compound	symmetry	case	theory	remark	result	experimental value
RbBa2P5O15	Pc	on the r2SCAN structure	r2SCANh	-	calculated energy band gap 6.9 eV	-
portlandite calcium dihydroxide	-	-	DFT-LDA	-	elastic stiffness c33 72.8 GPa; elastic stiffness c44 14.7 GPa; elastic stiffness c66 39.2 GPa	C33 = 35.4 GPa (single crystal, Brillouin scattering), C44 = 11.4 GPa (single crystal, Brillouin scattering), C66 = 31.55 GPa (portlandite)
chalcopyrite cadmium silicon diarsenide	-	-	SCAN	-	volume 24 A^3/atom	-
copper iron diselenide	No. 111	-	r2SCAN meta-GGA	-	μ$_{spin}$(Fe) 3.29 Bohr magnetons	-
HoRh	Pm-3m	-	r2SCAN+rVV10	-	volume 19 A^3/atom	volume = 19.44 Å³/atom (diffraction)
Cu$_3$Bi$_6$S$_{10}$I	No. 62	-	r2SCAN+rVV10	-	cohesive energy 3.40 eV/atom	-
TlPbI3	Cmcm	-	HSE06 hybrid DFT	-	E$_{form}$ -0.7 eV/atom	-
γ-copper monobromide	-	-	revPBE	-	E$_{form}$ -0.2 eV/atom	formation enthalpy = -0.5421 eV/atom (sphalerite)
CsCl-type caesium iodide	-	at the r2SCAN+rVV10 geometry	HSE06 hybrid DFT	-	calculated smallest direct gap 5.05 eV	band gap = 6.3 eV (B2 (CsCl-type))
Pt$_2$Ce	No. 227	-	revTPSS	-	volume 19 A^3/atom	-
PbFeO$_4$B	No. 62	-	optB88-vdW	-	aggregate shear modulus 38.5 GPa; isotropic Young's modulus 98.7 GPa; aggregate Poisson's ratio 0.281; elastic stiffness c11 76.2 GPa; elastic stiffness c12 37.8 GPa; elastic stiffness c13 67.6 GPa	-
2H-molybdenum(IV) selenide	-	-	SCAN	-	volume 21 A^3/atom	-
Re$_2$P	No. 62	-	RPBE	-	elastic stiffness c33 482 GPa; elastic stiffness c44 203 GPa; elastic stiffness c66 172 GPa	-
PbTl$_4$Te$_3$	No. 140	-	HSE06, corrected for spin-orbit coupling	-	E$_{form}$ -0.3 eV/atom	-
yellow-phase caesium tin iodide	No. 62	-	HSEsol	-	volume 43 A^3/atom	volume = 43.59 Å³/atom (300 K, diffraction)
zinc-blende CuCl	F-43m	-	r2SCAN+D3	-	elastic stiffness c33 66.9 GPa; elastic stiffness c44 12.0 GPa; elastic stiffness c66 12.0 GPa	C44 = 14.5 GPa (cubic)
titanium trisulphide	No. 11	-	revPBE+D3	-	E$_{form}$ -1.1 eV/atom	-
AuCu3-type In$_3$Tm	-	-	r2SCAN meta-GGA	-	unit-cell parameter a 4.575 angstrom	a = 4.561 Å (ordered Cu3Au type)
Sr$_2$Si$_5$N$_8$	No. 31	-	AM05	-	calculated smallest direct gap 3.28 eV	optical gap = 4.4 eV (approximate, reflection spectrum)
Li$_2$SO$_4$·H$_2$O	No. 4	-	HSE06+D3	-	optical dielectric constant 2.17	-
CdCl2-type nickelous chloride	No. 166	using the Hubbard-U-corrected r2SCAN-rVV10 structure	r2SCAN+U+rVV10 with independent particles and G0W0's gap, at long wavelengths	-	n 1.92; birefringence 0.0687	-
BaSn2S5	Pccn	on the r2SCAN+rVV10 structure	r2SCANh	-	calculated energy band gap 2.5 eV	BaSn2S5 (orthorhombic): band gap = 2.35 eV (single crystal, approximate value)
B1 argentous fluoride	-	-	optB88-vdW	the same as its TO mode, since it is a metal in this method	LO(Γ) frequency 182 cm-1	zone-centre LO phonon = 9.6 THz (NaCl structure)
orthorhombic europic fluoride	-	-	AM05	-	net spin moment 1.5 μB/atom	-
diaoyudaoite (sodium β-alumina)	-	-	PBE0	-	E$_{form}$ -3.1 eV/atom	-
Ce$_{15}$B$_8$N$_{25}$	No. 167	-	DFT-LDA	-	E$_{form}$ -1.7 eV/atom	-
weissbergite (thallium antimony disulfide)	-	-	HSE06, corrected for spin-orbit coupling	-	E$_{form}$ -0.3 eV/atom	-
matlockite-type barium chlorofluoride	-	-	PBE+D3	-	compression modulus 45 GPa	bulk modulus = 62 GPa
Dy2O3	Ia-3	-	GGA-PBE	-	volume 15 A^3/atom	volume = 15.01 Å³/atom (diffraction)
vanadium metal	No. 229	-	vdW-DF2	-	μ$_{spin}$(V) 0.00 Bohr magnetons	-
åkermanite (dicalcium magnesium disilicate)	-	-	PBE+D3	-	aggregate shear modulus 37.5 GPa; isotropic Young's modulus 99.0 GPa; aggregate Poisson's ratio 0.320; elastic stiffness c11 149 GPa; elastic stiffness c12 84.4 GPa; elastic stiffness c13 51.4 GPa	C11 = 175 GPa (295 K, piezoelectric resonance), C13 = 66 GPa (295 K, piezoelectric resonance)
Co$_3$YB$_2$	No. 191	-	r2SCAN+D4	in its own antiferromagnetic order	net spin moment 0.0 μB/atom	-